Calculated properties

formula; symmetry; system; theory; remark; compression modulus [GPa]; expt.
KGdRu2O6; P4/mmm; -; SevenNet-l3i5 (machine-learned potential); -; 177; -
KYZnCl6; P312; -; GGA-PBEsol; -; 17; -
SrCaTiO4; Cmcm; -; rigid-ion Morse (force field); -; 129; -
C17Fe5PdO16; P-1; -; rVV10; -; 12; -
CaRuFeP2; I-4m2; -; PET-OMat-S (machine-learned potential); -; 87; -
Mg3HgS4; P-43m; -; PET-OMAD-S (machine-learned potential); -; 57; -
Mn2Ti3GaS8; R-3m; -; GGA-PBEsol; not the ground state; 83; -
FeNi5Al; P4/mmm; -; r²SCAN; "not the ground state; doubtful"; 164; -
Y2Al3; Cmcm; -; r²SCAN; -; 71; -
AlMo2Mn; F-43m; -; PET-OMat-S (machine-learned potential); not the ground state; 156; -
Mn7Ge; Fm-3m; -; GGA-PBEsol; doubtful; 200; -
Ta2Sn2S7Se; P3m1; -; r2SCAN+rVV10; -; 41; -
Tl2TiFCl4; P4/mmm; -; SevenNet-l3i5 (machine-learned potential); -; 18; -
CuScOTe; P4/nmm; -; MACE-MPA-0 (machine-learned potential); -; 71; -
Sc8HfP6; R-3; at 1.5 GPa; GGA-PBEsol; -; 79; -
Sb4Te2S; R-3m; -; PET-OMat-S+D3(BJ) (machine-learned potential); doubtful: it relaxed to a cell whose proportions differ from the given one's by over 8%; 39; -
NaAlSiO4; I-4; -; SevenNet-0+D3(BJ) (machine-learned potential); -; 58; NaAlSiO4 (calcium ferrite type, Pnma): bulk modulus = 220 GPa
Nb2ZnAl3; R-3m; -; HSE; -; 153; -
WOF4; C2/c; on the lattice of ReOF4; r2SCAN+rVV10; -; 23; -
Al6As5Sb; P3m1; -; MACE-MPA-0+D3(BJ) (machine-learned potential); -; 84; -
MgSc2Ru; P4/mmm; -; GGA-PBEsol; -; 72; -
Sn2TiS6; P-31m; -; rev-vdW-DF2; -; 35; -
TiWV2C4; C2/m; -; GGA-PBEsol; -; 328; -
In4BP2As3; R3m; -; PET-OMAD-S (machine-learned potential); -; 64; -
Bi4As2Te3; P-3m1; -; rVV10; -; 39; -
NbS2; R-3m; -; HSE06+D3(BJ); -; 59; NbS2 (phase not stated): bulk modulus = 57 GPa
NbC; P-6m2; -; GGA-PBEsol; -; 287; NbC (Fm-3m): bulk modulus = 281 GPa (powder, synchrotron X-ray diffraction in a diamond anvil cell to 38 GPa)
Zr3Ta3In2; I4mm; on the lattice of Ta3Nb3In2; GGA-PBEsol; -; 183; -
BaCoNi3O8; R-3m; -; CHGNet 0.3.0 (machine-learned potential); -; 71; -
Ag12CuIn3; P4/mmm; -; PET-OMAD-S (machine-learned potential); -; 102; -
NiS2; P-3m1; -; BEEF-vdW; -; 44; NiS2 (vaesite, Pa-3): bulk modulus = 109 GPa (isothermal, linear P-V fit to 4 GPa, static compression)
RbInHf2O6; P4/mmm; -; GGA-PBEsol; -; 146; -